Simulation summary

HSE06 hybrid DFT gives Sn$_{2}$NiCu$_{5}$ (No. 139) a formation energy from the elements of -0.04 eV per atom.
DFT (PBEsol) predicts that Hg$_{2}$PdY$_{3}$ (No. 164) has a min. optical phonon freq. at Γ (imag. as negative) of 29.25 cm⁻¹.
DFT (PBEsol) predicts that Sc$_{2}$SrSe$_{4}$ (No. 227) (remark: without LO-TO splitting) has a maximum zone-center phonon frequency (no LO-TO splitting) of 271 cm⁻¹.
r2SCAN+rVV10 predicts that SnAg$_{2}$CdTe$_{4}$ (No. 121) has a volume of 33.3 Å³ per atom.
PET-OMAD-S+D3(BJ) (machine-learned potential) predicts that BiSbS$_{3}$ (No. 31) has a formation energy from the elements of -0.48 eV per atom.
WC predicts that zincblende Si$_{0.5}$Ge$_{0.5}$ has a formation energy from the elements of 0.02 eV per atom.
DFT-LDA predicts that Ca2LaAlN (P4/mmm) (on the lattice of Ca2LaInN) has a theoretical band gap of 0.00 eV.
DFT (PBEsol) predicts that ZnAgCuSiSTe$_{3}$ (No. 1) ((001)-plane biaxial strain: -0.8%) has a volume of 24.9 Å³ per atom.
PET-OMat-S (machine-learned potential) predicts that Zn$_{4}$BeSSe$_{4}$ (No. 160) has a volume of 21.7 Å³ per atom.
QSGW predicts that BeH$_{2}$ (beryllium hydride) (No. 122) (-3.6% [100] uniaxial strain) has a theoretical band gap of 8.16 eV.
HSE06 hybrid DFT gives GaCoBa$_{2}$ (No. 160) (remark: doubtful) a mean Fermi velocity ⟨v$_{F}$⟩ of 2.567 10⁵ m/s.
optB88-vdW gives NbTiS3Te (P3m1) a DOS within ~0.2 eV of E$_{F}$ of 0.743 states/eV per atom.
r2SCAN+D3(BJ) gives As$_{2}$Se$_{3}$ (arsenic triselenide) (No. 164) ((0001)-plane biaxial strain: +2.4%) a strain energy per atom of 10.36 meV/atom and a mean in-plane stress (negative in compression) of 2.867 GPa.
DFT (PBEsol) gives Pb2O3 (P21/c) (+2% uniaxial strain along [100]) (remark: doubtful) an ε$_{∞}$ (isotropic average) of 7.586 and a n$_{∞}$ (orientational average) of 2.754.
DFT (PBEsol) gives Au$_{2}$LaRbBr$_{6}$ (No. 146) (in the unit cell of RbLaIn$_{2}$Br$_{6}$) (remark: without LO-TO splitting) a maximum zone-center phonon frequency (no LO-TO splitting) of 174 cm⁻¹.
BLYP gives V (Im-3m) (-0.75% uniaxial strain along [111]) a mean Fermi velocity ⟨v$_{F}$⟩ of 3.729 10⁵ m/s, a direction-averaged ω$_{p}$ of 7.936 eV, an ab-plane unscreened plasma frequency of 7.926 eV, an ω$_{p}$ ∥ c of 7.956 eV, a mean ρ$_{0}$ × λ over crystal directions of 3.529 10⁻¹⁶ Ω m² and a (ρλ)_ab of 3.530 10⁻¹⁶ Ω m². As measured, unstrained V (Im-3m) has a plasma energy of 5.2 eV and a plasma energy of 5.16 eV (Drude fit by eye to infrared optical constants).
HSE06+D3(BJ) gives beta-mercury sulfide (No. 216) a theoretical band gap of 0.43 eV. Experiment gives HgS (F-43m) an optical gap of 0.54 eV (film, absorption edge from transmission and reflection).
DFT-LDA gives MgTe (magnesium telluride) (No. 225) ((001)-plane biaxial strain: +0.5%) a volume of 25.1 Å³ per atom. Experiment gives unstrained MgTe (P63mc) a volume of 32.42 Å³/atom (diffraction).
MS2 gives CoVSi (No. 216) ((001)-plane biaxial strain: +0.8%) a theoretical band gap of 0.92 eV.
r2SCAN meta-GGA predicts that VIrNi (P63/mmc) has a DOS within ~0.2 eV of E$_{F}$ of 0.950 states/eV per atom.
r2SCAN meta-GGA predicts that ordered Sr$_{0.25}$Ca$_{0.75}$Ge (No. 8) has a lattice constant a of 9.241 Å, a b of 8.110 Å, a lattice parameter c of 5.955 Å, a volumetric mass density of 4.024 g/cm3, a mean nearest-neighbour (NN) spacing of 2.862 Å and a lattice angle β of the conventional cell of 112.8 degrees.
r2SCANh gives In$_{2}$S$_{2}$Se (No. 44) a theoretical band gap of 1.22 eV.
WC gives Zn$_{3}$Hg$_{4}$CdS$_{8}$ (No. 156) (remark: doubtful: it includes the strain energy of another functional's geometry) a formation energy from the elements of -0.43 eV per atom.
DFT (PBEsol) predicts that RhCoTa (No. 12) ((001)-plane biaxial strain: -0.5%) has a DOS within ~0.2 eV of E$_{F}$ of 0.751 states/eV per atom, a strain energy per atom of 0.940 meV/atom and a mean in-plane stress (negative in compression) of -2.308 GPa.
HSE06 hybrid DFT gives TiTaMo3 (Fmm2) a theoretical band gap of 0.00 eV.
r2SCAN meta-GGA gives Be$_{2}$Cd$_{3}$S$_{4}$Se (No. 160) a formation energy from the elements of -0.81 eV per atom.
evGW0@r2SCAN predicts that MgLiCsS$_{2}$ (No. 12) has a theoretical band gap of 5.28 eV.
DFT (PBEsol) gives TiYF$_{6}$ (No. 225) a bulk modulus K of 90 GPa.
r2SCAN meta-GGA predicts that AuCsSe$_{2}$O$_{8}$ (No. 2) has a static relative permittivity of 6.0.
r2SCAN meta-GGA predicts that Ba2AuO2Cl (R-3m) (+2% biaxial strain in the (11-20) plane, other dimensions held) (remark: without LO-TO splitting) has a maximum zone-center phonon frequency (no LO-TO splitting) of 577 cm⁻¹.
r2SCAN+rVV10 gives RuIr (No. 59) a DOS within ~0.2 eV of E$_{F}$ of 0.855 states/eV per atom, a direction-averaged ω$_{p}$ of 9.690 eV and a mean ρ$_{0}$ × λ over crystal directions of 4.169 10⁻¹⁶ Ω m².
MACE-MPA-0 (machine-learned potential) gives NbRuPd (P63/mmc) (remark: without LO-TO splitting) a maximum zone-center phonon frequency (no LO-TO splitting) of 224 cm⁻¹.